First-principles data

orthorhombic intermetallic Rh<sub>2</sub>CuAl (Pmm2, no. 25) by RPBE -> calculated band gap 0.00 eV
triclinic AlC<sub>2</sub>Ga<sub>7</sub>O<sub>8</sub> (P1, no. 1) by HSE06@PBE -> calculated band gap 4.29 eV
cubic rubidium fluoride (RbF) (Fm-3m, no. 225), (001) surface, 13.7 Å film by HSE06@PBE -> calculated band gap 6.82 eV; vs measured: bulk RbF (rocksalt, Fm-3m): band gap = 10.5 eV (80 K, direct, Γ15(3/2)-Γ1 interband threshold, optical absorption)
AlB<sub>3</sub>N<sub>4</sub>, nanosheet by HSE06@PBE -> calculated band gap 5.13 eV
rhombohedral titanium molybdenum carbide (TiMoC<sub>2</sub>) (R-3m, no. 166), (11-20) surface, 6.1 Å film by DFT-PBEsol -> calculated band gap 0.00 eV
4H-SiC (P63mc), (10-10) surface, 5.3 Å film, hydrogen-capped by DFT-PBEsol -> calculated band gap 3.03 eV; vs measured: bulk SiC (4H, P63mc): band gap = 3.26 eV (300 K)
AlInBPAs2 (C2221) by PBE+D3(BJ) -> calculated band gap 0.50 eV
monoclinic ordered W<sub>0.5</sub>Mo<sub>0.5</sub>S<sub>2</sub> (Pm, no. 6), nanosheet, 2 layers by GLLB-SC -> calculated band gap 1.78 eV; vs measured: W0.5Mo0.5S2 (alloy, P63/mmc): optical gap = 1.87 eV (1 layer, reflectance contrast at room temperature)
rhombohedral HfN<sub>4</sub>Si<sub>2</sub> (R3m, no. 160) by GLLB-SC -> calculated band gap 4.42 eV
monoclinic Be<sub>2</sub>CdSeTe<sub>3</sub>Zn (Cm, no. 8), (010) surface, 8.2 Å film by HSE06@PBE -> calculated band gap 2.94 eV
monoclinic As<sub>5</sub>In<sub>6</sub>P (Pm, no. 6) by SCAN (remark: doubtful: the gap is so narrow that the bands may be crossed or inverted) -> calculated band gap 0.02 eV
monoclinic AuC<sub>2</sub>CoSe<sub>2</sub> (Pc, no. 7), (010) surface, 5.6 Å film by DFT-HSE06 -> calculated band gap 0.95 eV